Benchmark for C6H8NO3P (P21)

Volume. Calculations give 9.4 Å³/atom with r2SCAN+rVV10. Experiment gives 9.73 Å³/atom (200 K, diffraction).